rhombohedral Na2ZrTeO6 in R-3, rhombohedral, (11-20) surface, film thickness 5.5 Å / HSE06 hybrid DFT / calculated minimum direct band gap 4.280 eV
monoclinic SnSSe in P2/m, monoclinic, two-dimensional crystal, 2 ML / HSE06+D3 / calculated minimum direct band gap 1.776 eV
monoclinic NaH2I in P2_1/m, monoclinic, two-dimensional crystal, 2 ML / DFT-LDA / calculated minimum direct band gap 4.654 eV
trigonal RbLiTeCl6 in P312, trigonal / HSE12s / calculated minimum direct band gap 3.902 eV
orthorhombic AuHS in Aem2, orthorhombic, two-dimensional crystal, 2 ML / HSE12 / calculated minimum direct band gap 3.272 eV
orthorhombic PdS2 in Pbca, sheet, 2 layers / r2SCAN meta-GGA / calculated minimum direct band gap 1.473 eV
CsNa2H2F in Immm, (010) surface, 4.6 Å film / HISS+SOC / calculated minimum direct band gap 4.517 eV
trigonal CsK2At3 in P-3m1, trigonal, (10-10) surface, film thickness 13.5 Å / HSE06 hybrid DFT / calculated minimum direct band gap 2.980 eV
monoclinic K2HgSeTe in P2_1/m, monoclinic / r2SCAN meta-GGA / calculated minimum direct band gap 1.057 eV
monoclinic SbSeCl in P2_1/m, monoclinic, two-dimensional crystal, 3 ML / EV93 / calculated minimum direct band gap 1.437 eV
orthorhombic HfO2 (hafnium oxide) in Pca2_1, orthorhombic, (110) surface, film thickness 7.2 Å / HSE06 hybrid DFT / calculated minimum direct band gap 5.331 eV; vs expt.: bulk HfO2 (monoclinic, P21/c): smallest direct gap = 5.61 eV (powder, 300 K, diffuse reflectance)
cubic Cs2TiF6 (cesium hexafluorotitanate) in Fm-3m, cubic, (110) surface, film thickness 12.7 Å / HISS+SOC / calculated minimum direct band gap 8.139 eV
tetragonal ordered SrS0.2Se0.8 in I4/mmm, tetragonal, (100) surface, film thickness 4.4 Å / rMS-RPBEl / calculated minimum direct band gap 2.885 eV
monoclinic AuGaS2 in Cc, monoclinic, (010) surface, film thickness 12.6 Å / HISS / calculated minimum direct band gap 2.967 eV
InGaP2 in Cm, (010) surface, 6.0 Å film / r2SCAN+SOC / calculated minimum direct band gap 1.009 eV; vs expt.: bulk Ga0.5In0.5P (alloy, F-43m): band gap = 1.9 eV (298 K, direct, disordered, lattice-matched to GaAs, spectroscopic ellipsometry)
Ba2SeTe in Pmmn, (010) surface, 6.8 Å film / DFT-LDA / calculated minimum direct band gap 2.158 eV